compound	space group	system	theory	remark	result	experiment
cubic perovskite PTO	-	-	DFT-PBE	doubtful	C11 282.5 GPa; ν_VRH 0.276; polycrystalline longitudinal elastic wave velocity vl 6.041 km s⁻¹	C11 = 234 GPa (cubic paraelectric, 783 K); PbTiO3 (phase not stated): Poisson's ratio = 0.2 (approximate, ceramic with PbTiO3 main phase)
bcc elemental silver	-	-	CHGNet 0.3.0 (machine-learned potential)	-	C11 63.67 GPa; C12 88.06 GPa; C44 29.58 GPa	-
bcc cobalt	-	-	DFT (LDA)	doubtful: the cell is unstable against strain in DFT	C11 209.9 GPa; C12 289.9 GPa; C44 166.4 GPa	-
GaMnPt2	Fm-3m, No. 225	-	DFT-PBEsol	doubtful: the cell is unstable against strain in DFT	C11 152.9 GPa; C12 223.9 GPa; C44 81.40 GPa	-
hafnium monocarbide (HfC)	Fm-3m, No. 225	on the lattice of NbC	DFT-PBE	doubtful	C11 785.8 GPa	unstrained HfC (Fm-3m): C11 = 500 GPa
Sc2BN3	P-3m1	-	DFT-r2SCAN	doubtful: the cell is unstable against strain in DFT	C11 106.2 GPa; C12 468.3 GPa; C13 115.9 GPa; C33 492.7 GPa; C44 -50.80 GPa	-
GaInN4Y2	R3m, No. 160	-	DFT-PBEsol	doubtful: the cell is unstable against strain in DFT	C11 218.1 GPa; C12 219.3 GPa; C13 95.14 GPa; C33 334.9 GPa; C44 73.72 GPa	-
titania (TiO2)	P4_2/nmc, No. 137	-	PET-OMat-S+D3(BJ) (machine-learned potential)	doubtful: the cell is unstable against strain in DFT	C11 282.8 GPa; C12 309.6 GPa; C13 68.24 GPa; C33 175.8 GPa; C44 -129.2 GPa	-
PdCoNi6	R-3m	-	SevenNet-l3i5 (machine-learned potential)	-	C11 318.3 GPa; C12 155.5 GPa; C13 116.6 GPa; C33 330.6 GPa; C44 24.51 GPa	-
GdHgPtZn	F-43m, No. 216	-	PET-OMat-S (machine-learned potential)	-	C11 87.70 GPa; C12 77.74 GPa; C44 -76.26 GPa	-
AlRe2Zn	P4/mmm, No. 123	-	SevenNet-l3i5 (machine-learned potential)	-	C11 288.1 GPa; C12 281.9 GPa; C13 170.9 GPa; C33 311.2 GPa; C44 25.58 GPa	-
MgFeO2	R-3m	-	PET-OMat-S (machine-learned potential)	-	C11 237.6 GPa; C12 106.5 GPa; C13 87.90 GPa; C33 277.5 GPa; C44 -37.94 GPa	-
lanthanum lutetium oxide (LaLuO3)	P3m1, No. 156	-	MACE-MPA-0 (machine-learned potential)	-	C11 169.3 GPa; C12 150.2 GPa; C13 74.76 GPa; C33 147.1 GPa; C44 49.54 GPa	-
CoNiSn2	Pmm2, No. 25	-	MACE-MPA-0 (machine-learned potential)	doubtful: it relaxed to a cell whose proportions differ from the given one's by over 8%	C11 124.6 GPa; C12 113.2 GPa; C13 72.13 GPa; C33 251.3 GPa; C44 -9.26 GPa	-
silver(I) iodide (AgI)	Pm-3m, No. 221	-	MS2	doubtful: the cell is unstable against strain in DFT	C11 81.52 GPa; C12 18.93 GPa; C44 -21.02 GPa	-
GePdRu	P4/nmm, No. 129	-	SevenNet-0 (machine-learned potential)	-	C11 167.4 GPa; C12 164.2 GPa; C13 150.7 GPa; C33 272.6 GPa; C44 -63.08 GPa	-
Hg2STe	R-3m, No. 166	on the lattice of Pb2TeS	PET-OMat-S (machine-learned potential)	-	C11 21.11 GPa; C12 18.80 GPa; C13 7.88 GPa; C33 32.23 GPa; C44 -0.86 GPa	-
lanthanum scandate (LaScO3)	P3m1, No. 156	-	PW91	doubtful: the cell is unstable against strain in DFT	C11 183.0 GPa; C12 138.4 GPa; C13 65.97 GPa; C33 114.2 GPa; C44 54.60 GPa	-
indium(I) oxide (In2O)	Pn-3m, No. 224	-	PET-MAD-S 1.6 (machine-learned potential)	-	C11 89.56 GPa; C12 57.12 GPa; C44 -1.17 GPa	-
Pd3Si2	P-6m2, No. 187	-	DFT-PBEsol	doubtful: the cell is unstable against strain in DFT	C11 208.4 GPa; C12 187.7 GPa; C13 151.4 GPa; C33 191.7 GPa; C44 -83.40 GPa	-
AuCuNi4Sn2	R-3m, No. 166	-	PET-OMat-S (machine-learned potential)	-	C11 228.1 GPa; C12 119.9 GPa; C13 99.67 GPa; C33 228.7 GPa; C44 23.90 GPa	-
C2SiZr	P3m1, No. 156	-	SevenNet-l3i5 (machine-learned potential)	-	C11 236.0 GPa; C12 91.10 GPa; C13 86.13 GPa; C33 297.2 GPa; C44 -56.86 GPa	-
ReO3-type molybdenum(VI) oxide	Pm-3m, No. 221	on the lattice of ReO3	DFT-PBEsol	doubtful: two programs disagree under PBEsol	C11 616.8 GPa; ν_VRH 0.289; polycrystalline longitudinal elastic wave velocity vl 9.479 km s⁻¹	-
cubic silver(I) oxide	Pn-3m, No. 224	-	DFT (LDA)	doubtful	C11 99.46 GPa; C12 100.8 GPa; C44 -5.03 GPa	-